YGeBi (Cmcm) by r²SCAN-L → calculated electronic band gap 0.00 eV
Cu2SnS2Te (#44), at a pressure of 12 GPa by r²SCAN+D3(BJ)-ATM+SOC → calculated electronic band gap 0.43 eV
CoGe2 (#64), (001) plane strained biaxially by -1.5% by HSE06 → calculated electronic band gap 0.00 eV [experiment: unstrained CoGe2 (phase not stated): band gap = 0 eV (metallic, no gap)]
Co3Si (#221) by HSE06 → calculated electronic band gap 0.00 eV [experiment: Co3Si (phase not stated): band gap = 0 eV (metallic, no gap)]
TiNi5 (#65) by BLYP → calculated electronic band gap 0.00 eV
ZnO (#160) by HSE06 → calculated electronic band gap 2.45 eV [experiment: ZnO (wurtzite, P63mc): band gap = 3.2 eV]
HfAlSe (#129) by optPBE-vdW → calculated electronic band gap 0.00 eV
BaSr3Mg2As4 (#8) by r2SCAN → calculated electronic band gap 1.49 eV
LaTaN2O (#46) by WC → calculated electronic band gap 0.88 eV [experiment: LaTaN2O (monoclinic perovskite, C2/m): band gap = 1.95 eV (powder, UV-vis diffuse reflectance)]
GaAl3N4 (Amm2), +1% uniaxial strain along [100] by r2SCAN → calculated electronic band gap 3.84 eV [experiment: GaAl3N4 (alloy, P63mc): band gap = 5.2 eV (film, doped, 295 K, photoluminescence)]
tetragonal rutile SnO2, (100)-plane biaxial strain: +1.5%, cell clamped out of plane by GW (G0W0@PBEsol) → calculated electronic band gap 2.06 eV [experiment: unstrained SnO2 (rutile, P42/mnm): band gap = 3.7 eV]
spinel Sn3N4 by GW (G0W0@r²SCAN) → calculated electronic band gap 1.49 eV [experiment: band gap = 1.55 eV (γ, spinel)]
Ba2AlBiO6 (#225) by r2SCAN → calculated electronic band gap 0.27 eV
Al3P2As (#44), at a pressure of 3 GPa by DD-r²SCANH → calculated electronic band gap 2.30 eV
MnCoB (#46) by r2SCAN → calculated electronic band gap 0.00 eV
chalcopyrite CuGaSe2 (#122) by LC-ωPBE+SOC → calculated electronic band gap 5.73 eV [experiment: band gap = 1.67 eV (chalcopyrite)]